Calculated properties

Formula  Space group  System  Functional  Remark  Result  measured
tetragonal Ba3GeTe5  I4/mcm  -  r²SCAN+rVV10  -  density 5.62 g/cm³; energy above competing phases 74 meV/atom; cohesive energy 3.97 eV/atom  -
rhombohedral copper(I) orthovanadate (Cu3VO4)  R3c  -  r²SCAN+U  -  bulk modulus 37 GPa  -
monoclinic K3ZnW2O9 (potassium zinc tungsten oxide)  P2_1/c  -  r²SCAN+U  -  volume 18.8 Å³/atom  -
trigonal Ga2GeSe4  P-3m1  -  r²SCAN+D4  -  net moment 0.00 μB/atom  -
claudetite II (arsenious oxide)  P2_1/c  -  DFT-r2SCAN  -  computed band gap 4.35 eV  band gap = 4.0 eV (monoclinic)
orthorhombic La3O4(NO3)  Cmmm  -  DFT-r2SCAN  -  density 4.93 g/cm³; energy above competing phases 11 meV/atom; cohesive energy 5.98 eV/atom  -
trigonal FrTh2As3 (francium thorium arsenide)  P-3m1  -  r²SCAN+rVV10  -  density 7.62 g/cm³; energy above competing phases 16 meV/atom  -
Ba3WO6  Cc  -  DFT-r2SCAN  -  volume 16.4 Å³/atom  -
YScRh2Te2  Pmn21  -  r²SCAN+rVV10  -  volume 20.2 Å³/atom  -
orthorhombic Cs3ReO5 (cesium rhenium oxide)  Cmcm  -  DFT-r2SCAN  -  shear modulus 15 GPa; Young's modulus 38 GPa  -
ScCuSi  P63/mmc  -  DFT-r2SCAN  -  energy of formation -0.66 eV/atom  -
orthorhombic Pd3Sn2Ge (palladium tin germanide)  Pnma  -  DFT-r2SCAN  -  bulk modulus 118 GPa  -
tetragonal MgCdZn2Te4 (magnesium cadmium zinc telluride)  I-42m  (001) facet  DFT-r2SCAN  -  surface energy 0.37 J/m2  -
orthorhombic BaTa2Se4 (barium tantalum selenide)  Pbcm  elements: metals  r²SCAN+rVV10  -  energy of the cheapest swap of two unlike atoms 6.98 eV  -
YMoN2  Pnma  -  DFT-HSE06  -  computed band gap 0.00 eV  -
trigonal Ca2AcPBr4  P3m1  -  DFT-r2SCAN  -  shear modulus 9 GPa; Young's modulus 21 GPa  -
trigonal Rb2GdScO4 (rubidium gadolinium scandium oxide)  P-31m  site: Gd1  an estimate of Ce³⁺'s light (PBEsol ΔSCF and a learned potential's force constants)  -  estimated Stokes shift of Ce³⁺ 0.22 eV; estimated width of each of Ce³⁺'s two emission bands at 300 K 205 meV  -
orthorhombic RaAg2SnS4 (radium silver tin sulfide)  I222  -  DFT-r2SCAN  -  density 5.41 g/cm³; energy above competing phases -48 meV/atom; cohesive energy 3.68 eV/atom  -
orthorhombic La2AcNi6B6C3  Fmmm  (111) facet, non-spin-polarized  DFT-r2SCAN  -  work function 3.03 eV  -
trigonal Cd2ZnTeSe2  P3m1  (11-20) facet  r²SCAN+rVV10  -  ionization energy 5.75 eV  -
trigonal Al2V4O9 (aluminum vanadium oxide)  P-3c1  (01-12) facet  DFT-r2SCAN  on (01−12), next to O and V  barrier to splitting gaseous H2 in r2SCAN 0.37 eV; barrier to splitting adsorbed H2 in r2SCAN 0.67 eV; transition-state energy for splitting H2 in r2SCAN 0.37 eV; energy of H2's fragments side by side in r2SCAN 0.14 eV  -
orthorhombic Ti2VO4 (titanium vanadium oxide)  Imma  -  DFT-r2SCAN  -  energy of formation -2.84 eV/atom  -
rhombohedral Ca3Si8H  R-3m  (0001) facet  RPBE  on (0001), O next to Ca, H to Ca and Si  barrier to splitting gaseous H2O in RPBE 0.39 eV; barrier to splitting adsorbed H2O in RPBE 0.73 eV; transition-state energy for splitting H2O in RPBE 0.39 eV  -
tetragonal niobium monoarsenide (NbAs)  I4_1md  -  DFT-r2SCAN  -  net moment 0.00 μB/atom  -